According to PBE0@PBE, a freestanding sheet of GaTeCl has a calculated direct gap E_g,dir of 3.850 eV.
According to HSE06+D3(BJ), BiSbS2I2 (Pmn21) has a calculated direct gap E_g,dir of 2.352 eV.
At the PBEsol+SOC level, niningerite (MgS) shows a calculated direct gap E_g,dir of 3.680 eV.
At the DFT (PBEsol) level, trigonal HgZn3S4 (P3m1) (-0.75% biaxial strain in the (0001) plane) shows a calculated direct gap E_g,dir of 0.643 eV.
According to DFT (PBEsol), zinc-blende BN (+1.2% uniaxial strain along [110]) has a calculated direct gap E_g,dir of 8.502 eV. When BN (hexagonal (h-BN), P63/mmc) is measured, the smallest direct gap is 6.4 eV (film, 300 K, photocurrent spectroscopy).
According to r2SCAN+rVV10, orthorhombic Pb2ZrTiO6 (Pmm2) (-4.5% uniaxial strain along [010]) has a calculated direct gap E_g,dir of 2.737 eV.
According to HSE06@PBE, tetragonal YInN2 (I41/amd) has a calculated direct gap E_g,dir of 2.169 eV.
According to HSE06@PBE, a sheet of InGaSSe has a calculated direct gap E_g,dir of 2.903 eV.
At the HSE06 hybrid DFT level, MoSeTe (P-6m2) (+2.25% biaxial strain in the (0001) plane, other dimensions held) shows a calculated direct gap E_g,dir of 1.297 eV.
According to HSE06@PBE, trigonal Cd3ZnSe2Te2 (P3m1) (-4.5% uniaxial strain along [0001]) has a calculated direct gap E_g,dir of 0.888 eV.
At the DFT (PBEsol) level, KLiNb2O6 (R3) shows a calculated direct gap E_g,dir of 2.621 eV.
At the PBE+D3(BJ) level, tetragonal Si2CO2 (I-4m2) shows a calculated direct gap E_g,dir of 2.773 eV.